According to hybrid DFT (HSE06), Cd2HgMgTe4 (space group Cm) has a unit-cell parameter a of 15.32 Å, a cell length b of 4.629 Å, a unit-cell parameter c of 8.003 Å, a crystallographic density D_x of 5.707 g/cc, an avg. NN distance r_NN of 2.819 Å and a β (conventional cell) of 100.1 degrees.

According to DFT (PBEsol), Mg2ZnSb2 (space group P3m1) has a unit-cell parameter a of 4.413 Å, a unit-cell parameter c of 7.205 Å, a crystallographic density D_x of 4.885 g/cc and an avg. NN distance r_NN of 2.813 Å.

According to rev-vdW-DF2, SeOI2 (space group P21/c) (at 1 GPa) has a unit-cell parameter a of 9.267 Å, a cell length b of 6.209 Å, a unit-cell parameter c of 8.005 Å, a crystallographic density D_x of 5.106 g/cc, an avg. NN distance r_NN of 2.182 Å and an average distance from the Se site to the atoms in its nearest-neighbour shell of 1.666 Å.

At the DFT (r2SCAN) level, Ta2V4FeIr (space group Pm, No. 6) (-0.5% [010] uniaxial strain) shows a unit-cell parameter a of 4.854 Å, a cell length b of 4.781 Å, a unit-cell parameter c of 4.879 Å, a crystallographic density D_x of 11.93 g/cc, an avg. NN distance r_NN of 2.458 Å and a d_min(Ir–first shell) of 2.677 Å.

At the DFT (PBEsol) level, CaMnAsH (space group P4/nmm, No. 129) shows a unit-cell parameter a of 3.787 Å, a unit-cell parameter c of 8.148 Å, a crystallographic density D_x of 4.857 g/cc, an avg. NN distance r_NN of 2.312 Å, a d_min(As–first shell) of 2.382 Å and a longest As–neighbour distance in the first coordination sphere of 2.382 Å.

At the DFT (r2SCAN) level, Ba4AsS3 (space group Pm-3m, No. 221) shows a unit-cell parameter a of 6.485 Å, a crystallographic density D_x of 4.386 g/cc, an avg. NN distance r_NN of 3.243 Å, a d_min(Ba–first shell) of 3.243 Å and a longest Ba–neighbour distance in the first coordination sphere of 3.243 Å.

According to DFT (r2SCAN), MgLa2VO6 (space group R-3, No. 148) has a unit-cell parameter a of 5.570 Å, a unit-cell parameter c of 13.26 Å, a crystallographic density D_x of 6.280 g/cc and an avg. NN distance r_NN of 2.039 Å.

According to DFT (PBEsol), NaTaO3 (space group Fd-3m, No. 227) has a unit-cell parameter a of 10.41 Å, a crystallographic density D_x of 5.926 g/cc, an avg. NN distance r_NN of 2.109 Å and a smallest separation between any tantalum atom and another atom of 1.978 Å. In the lab, NaTaO3 (Pnma) shows a density of 7.127 g/cm³ (single crystal).

According to rev-vdW-DF2, TaSnSSe3 (space group P3m1, No. 156) has a unit-cell parameter a of 3.640 Å, a unit-cell parameter c of 12.22 Å, a crystallographic density D_x of 6.732 g/cc and an avg. NN distance r_NN of 2.624 Å.

At the DFT (r2SCAN) level, W3Ti2Si2C7 (space group R3m) (at 1.5 GPa) shows a unit-cell parameter a of 3.190 Å, a unit-cell parameter c of 57.89 Å, a crystallographic density D_x of 7.688 g/cc, an avg. NN distance r_NN of 1.963 Å, a d_min(W–first shell) of 1.980 Å and a longest W–neighbour distance in the first coordination sphere of 2.085 Å.

At the DFT (r2SCAN) level, TaNb5Mo6 (space group Immm, No. 71) (-1.5% (100) biaxial strain) shows a unit-cell parameter a of 4.632 Å, a cell length b of 6.346 Å, a unit-cell parameter c of 13.44 Å, a crystallographic density D_x of 10.26 g/cc, an avg. NN distance r_NN of 2.742 Å and a d_min(Ta–first shell) of 2.750 Å.

At the DFT (PBEsol) level, Mn3N2 (space group I4/mmm, No. 139) (+1.5% [001] uniaxial strain) (remark: not the ground state) shows a unit-cell parameter a of 2.785 Å, a unit-cell parameter c of 12.04 Å, a crystallographic density D_x of 6.859 g/cc, an avg. NN distance r_NN of 1.919 Å, a d_min(Mn–first shell) of 1.877 Å and a longest Mn–neighbour distance in the first coordination sphere of 1.990 Å. In experiments on unstrained Mn3N2 (tetragonal, I4/mmm), a = 2.974, c = 12.126 Å.

According to DFT (PBEsol), Li7Nb12O24 (space group P-1, No. 2) has a unit-cell parameter a of 5.057 Å, a cell length b of 8.771 Å, a unit-cell parameter c of 10.83 Å, a crystallographic density D_x of 5.547 g/cc and an avg. NN distance r_NN of 2.082 Å.

According to r2SCAN+D3(BJ), C6H5I2N (space group P2_12_12_1, No. 19) (+1% (010) biaxial strain) has a unit-cell parameter a of 4.433 Å, a cell length b of 10.73 Å, a unit-cell parameter c of 17.10 Å, a crystallographic density D_x of 2.816 g/cc, an avg. NN distance r_NN of 1.279 Å and a d_min(H–first shell) of 1.012 Å. When C6H5I2N (P212121) is measured, a = 4.387, b = 10.963, c = 16.978 Å (200 K, diffraction, on the paper's own axes).

At the PBE+U level, LiMn3Zn2O8 (space group C2/c, No. 15) shows a unit-cell parameter a of 10.24 Å, a cell length b of 6.016 Å, a unit-cell parameter c of 10.04 Å and a β (conventional cell) of 108.5 degrees.

According to r2SCAN+D3(BJ), W3NbSe8 (space group P-6m2, No. 187) has a unit-cell parameter a of 3.337 Å, a unit-cell parameter c of 25.98 Å, a crystallographic density D_x of 8.457 g/cc and an avg. NN distance r_NN of 2.546 Å.

At the r2SCAN+D3(BJ) level, CdI2-type TiTe2 (+0.5% [11-20] uniaxial strain) shows a unit-cell parameter a of 3.778 Å, a unit-cell parameter c of 6.547 Å, a crystallographic density D_x of 6.199 g/cc, an avg. NN distance r_NN of 2.759 Å, a d_min(Te–first shell) of 2.759 Å and a longest Te–neighbour distance in the first coordination sphere of 2.763 Å. As measured, unstrained TiTe2 (P-3m1) has a density of 6.24 g/cm³. As measured, unstrained TiTe2 (hexagonal, P-3m1) has a = 3.76 Å.

According to DFT (PBEsol), UAu2Sn (space group R-3m, No. 166) has a unit-cell parameter a of 4.915 Å, a unit-cell parameter c of 12.00 Å, a crystallographic density D_x of 14.89 g/cc, an avg. NN distance r_NN of 2.992 Å, a d_min(Au–first shell) of 2.988 Å and a longest Au–neighbour distance in the first coordination sphere of 3.013 Å.

According to hybrid DFT (HSE06), thortveitite-type Sc2Si2O7 (under an applied pressure of 3 GPa) has a unit-cell parameter a of 6.464 Å, a cell length b of 8.449 Å, a unit-cell parameter c of 4.663 Å, a crystallographic density D_x of 3.449 g/cc, an avg. NN distance r_NN of 1.701 Å and a mean bond length between the Sc site and its 6 nearest neighbours of 2.110 Å. In the lab, Sc2Si2O7 (C2/m) shows a = 6.503, b = 8.498, c = 4.682 Å (structure refinement, on the paper's own axes). In the lab, Sc2Si2O7 (C2/m) at ambient pressure shows a density of 3.39 g/cm³.

According to DFT (PBEsol), Mo2Sb3 (space group R-3c, No. 167) has a unit-cell parameter a of 6.241 Å, a unit-cell parameter c of 19.85 Å, a crystallographic density D_x of 8.290 g/cc and an avg. NN distance r_NN of 2.660 Å.

At the hybrid DFT (HSE06) level, Cu2ZnSiS4 (space group Pc) shows a unit-cell parameter a of 6.147 Å, a cell length b of 6.413 Å, a unit-cell parameter c of 9.655 Å, a crystallographic density D_x of 3.943 g/cc, an avg. NN distance r_NN of 2.206 Å and a β (conventional cell) of 129.5 degrees. Experiment gives Cu2ZnSiS4 (Pc) a = 6.134 Å (synchrotron powder X-ray diffraction, on the paper's own axes). Experiment gives Cu2ZnSiS4 (α, orthorhombic) a density of 3.94 g/cm³ (experimental density).

At the r2SCAN+D3(BJ) level, C2H6Hg (space group P21/c) shows a unit-cell parameter a of 3.855 Å, a cell length b of 7.539 Å, a unit-cell parameter c of 7.398 Å, a crystallographic density D_x of 4.004 g/cc, an avg. NN distance r_NN of 1.203 Å and a β (conventional cell) of 117.1 degrees.

At the r2SCAN+D3(BJ) level, Ga2Al2Se3S (space group P3m1) (at 2 GPa) shows a unit-cell parameter a of 3.665 Å, a unit-cell parameter c of 31.08 Å, a crystallographic density D_x of 4.249 g/cc, an avg. NN distance r_NN of 2.400 Å, a d_min(Se–first shell) of 2.411 Å and a longest Se–neighbour distance in the first coordination sphere of 2.428 Å.

At the DFT (r2SCAN) level, Hf4CoNi3Ge4 (space group I-42m, No. 121) (-2% (001) biaxial strain) shows a unit-cell parameter a of 5.252 Å, a unit-cell parameter c of 12.93 Å, a crystallographic density D_x of 11.54 g/cc, an avg. NN distance r_NN of 2.505 Å, a d_min(Co–first shell) of 2.415 Å and a longest Co–neighbour distance in the first coordination sphere of 2.825 Å.